C21H21ClSn (R3): theory against experiment

Volume
- calculated, r2SCAN+rVV10: 10.52 Å³/atom
- lab: 11.15 Å³/atom (298 K, diffraction)